First-principles data

[r²SCAN+U] Mg2FeWO6 (R32): formation energy = -2.35 eV/atom
[r²SCAN] monoclinic WRu₃Ga₂ (C2/m): formation energy = -0.31 eV/atom
[r²SCAN] monoclinic NaSi₂BO₆ (C2): formation energy = -2.78 eV/atom
[r²SCAN] orthorhombic HfOsSi (Ama2): formation energy = -0.89 eV/atom
[GGA-PBE] AgSnSe2 (R-3m): formation energy = -0.29 eV/atom [experimental value: AgSnSe2 (Fm-3m): formation enthalpy = -124.9 kJ/mol (298 K, saturated solid solution based on AgSnSe2, extrapolated from 210-310 C, galvanic cell EMF)]
[r²SCAN] rhombohedral Hf₂Ni₃Be₁₄ (R3̄m): formation energy = -0.32 eV/atom
[GGA-PBE] orthorhombic Cs₂Hg₃Se₄ (Ibam): formation energy = -0.62 eV/atom
[r²SCAN] monoclinic CuMn₂F₆ (C2): formation energy = -2.53 eV/atom
[r²SCAN] tetragonal FrAtBr (I4/mmm): formation energy = -1.31 eV/atom
[r²SCAN] orthorhombic MnB₄ (manganese tetraboride) (Pnnm): formation energy = -0.24 eV/atom
[r²SCAN+rVV10] ZnAl2Te4 (P-4m2): formation energy = -0.45 eV/atom
[r²SCAN+rVV10] rhombohedral Be₄OF₆ (R3): formation energy = -3.38 eV/atom
[GGA-PBE] hexagonal Cs₃Bi (cesium bismuthide) (P6₃/mmc): formation energy = -0.35 eV/atom
[r²SCAN] tetragonal BaAu₂F₈ (I422): formation energy = -2.08 eV/atom
[GGA-PBE] β-lanthanum oxyhydride: formation energy = -2.19 eV/atom
[r²SCAN] Be3Ti5Ta2N9 (R3m): formation energy = -1.59 eV/atom
[GGA-PBE] cubic LiTaIrAl (F4̄3m): formation energy = -0.68 eV/atom
[GGA-PBE] tetragonal Cu₂Be₃S₅ (I4̄m2): formation energy = -0.69 eV/atom
[HSEsol] monoclinic YCuSe₂ (P2₁/c): formation energy = -1.48 eV/atom
[r²SCAN+U+rVV10] rhombohedral K₃MnThCl₉ (R3̄): formation energy = -2.19 eV/atom
[r²SCAN] Bi2Mn2Ru3O13 (Cm): formation energy = -1.35 eV/atom
[r²SCAN] orthorhombic LiGaF₄ (Cmmm): formation energy = -3.00 eV/atom
[r²SCANh] monoclinic YOF (yttrium oxyfluoride) (P2₁/c), no spin: formation energy = -4.24 eV/atom [experimental value: YOF (R-3m): formation enthalpy = -1235 kJ/mol (powder, 298 K, oxide melt drop solution calorimetry)]
[r²SCAN+rVV10] K2BaSrAs2 (P-6m2): formation energy = -0.99 eV/atom
[r²SCAN+rVV10] rhombohedral trinickel diselenide (R32): formation energy = -0.29 eV/atom [experimental value: formation enthalpy = -179.5 kJ/mol (298.15 K, direct reaction calorimetry)]
[PBE0] trigonal LiLuO₂ (P3m1): formation energy = -2.99 eV/atom
[r²SCAN+U] triclinic Cs₃NiGeO₅ (P1̄): formation energy = -1.65 eV/atom
[r²SCAN+rVV10] cubic Hg₃C₂H₂ (I2₁3): formation energy = 0.65 eV/atom
[r²SCAN+rVV10] orthorhombic HgTeS₃ (Pnma): formation energy = -0.02 eV/atom
[r²SCAN] PbScO2F (Imma): formation energy = -2.90 eV/atom
[r²SCAN+U+rVV10] monoclinic ordered CoI₀.₅Cl₁.₅ (C2): formation energy = -0.80 eV/atom
[r²SCAN] tetragonal Li₂BaMn₂As₃ (P4̄m2): formation energy = -0.83 eV/atom